Simulation summary

Compound & Space group & System & Method & Remark & Calculated band gap [eV] & lab value \\
\hline
TiNb$_2$Si$_2$ & P4/mbm & (001) plane strained biaxially by -2.25% & HSE06 & - & 0.00 & - \\
orthorhombic perovskite SZO & Pnma & (100) plane strained biaxially by +2% & HSE06 & - & 5.12 & - \\
W$_2$Ir$_3$Pt$_3$ & P$\bar{6}$m2 & lattice parameters set to W$_2$Ir$_3$Co$_3$ values & MS0 & - & 0.00 & - \\
BaPbTi$_2$O$_6$ & Amm2 & +2.4% uniaxial strain parallel to [010] & SCAN & - & 2.72 & - \\
KIrSe$_2$ & R$\bar{3}$m & - & GW (G0W0 from HSE06) & - & 2.02 & - \\
AuGaCl4 & I-4 & - & HSE06 & - & 3.70 & - \\
Ti3Sn & Cmcm & - & HISS & - & 0.00 & - \\
ZnBi$_2$ & P6/mmm & - & PBEsol & - & 0.00 & - \\
Fe$_{10}$CoPd & P$\bar{1}$ & - & HISS & - & 0.00 & - \\
ZnSnGeO5 & C2/c & - & RS-DDH & - & 4.59 & - \\
Ba$_2$IrAuIn$_4$ & Amm2 & - & PBEsol & - & 0.00 & - \\
Al4TeSe2S & P3m1 & - & HSE06@PBE & - & 1.32 & - \\
Pb$_3$CdSe$_4$ & I4/mmm & ordered, space group I4/mmm & HSE06 & - & 0.00 & - \\
In3GaP4 & I-42m & on the lattice of In3GaAs4 & HSE06 & - & 0.93 & In0.75Ga0.25P (P63mc): band gap 1.6 eV (nanostructure, 10 K, photoluminescence assigned to band-to-band emission) \\
BeAg2GeSe4 & C2 & - & HSE06 & - & 1.71 & - \\
Ta3CoBi & P21/m & on the lattice of Zr3CoBi & r2SCAN & - & 0.00 & - \\
LaCdPTe & R-3m & - & TASK & - & 1.02 & - \\
ordered Ga$_{0.375}$Al$_{0.625}$P$_{0.875}$As$_{0.125}$ & R3m & ε$_{biax}$ = +1.5% in the (0001) plane, all other strains zero & HSE06 & - & 2.22 & - \\
Y$_2$CoPdC & P4/mmm & - & HSE12s & - & 0.00 & - \\
2H-tungsten telluride & - & pressurized to 4 GPa & LDA & - & 0.53 & WTe2 (1T', 6-layer polytype): band gap 0.06 eV (quantum spin Hall monolayer on bilayer graphene/6H-SiC, scanning tunneling spectroscopy) \\
Ni$_2$Mo$_3$O$_8$ & P6$_3$mc & (0001) plane strained biaxially by +1% & r2SCAN & doubtful: this method may have relaxed the cell to another structure than the given one & 0.00 & unstrained Ni2Mo3O8 (polar hexagonal A2Mo3O8 (kamiokite type), P63mc): band gap 1.7 eV (single crystal, optical transmittance) \\
ordered Mg$_{0.5}$Cd$_{0.5}$Zn$_2$Rh$_4$Si & I4/mmm & shear strain of +4.5% between the [001] and [100] directions & r2SCAN+D3(BJ)-ATM+SOC & - & 0.00 & - \\
ruthenium(VIII) oxide & C2/c & (001) plane strained biaxially by +2% & optB88-vdW & - & 2.32 & - \\
Ti$_8$SiC$_3$ & R$\bar{3}$m & (10$\bar{1}$0) plane strained biaxially by +2.4% & PBEsol & - & 0.00 & - \\
YPd$_5$Se & P4/mmm & +3% uniaxial strain parallel to [001] & LDA & - & 0.00 & - \\
ZnAlNSe & R3m & - & PBEsol+U & - & 0.00 & - \\
SrSbVO5 & P-1 & -2% biaxial strain in the (100) plane & HSE06 & - & 3.37 & - \\
La$_4$Au$_3$Ge & Pmm2 & - & PBEsol & - & 0.00 & - \\
InAlNSb & Pmc2$_1$ & - & MS2 & - & 0.00 & - \\
C$_8$H$_4$I$_2$O$_2$ & C2/c & lattice parameters set to C$_8$H$_4$Br$_2$O$_2$ values & r2SCAN+D3(BJ)-ATM & - & 3.55 & - \\
Ca3Ag2Ga & P4/mmm & +2% biaxial strain in the (100) plane & HSE06 & - & 0.00 & - \\
NiCo5Ge3 & P63/mcm & - & PBEsol & - & 0.00 & - \\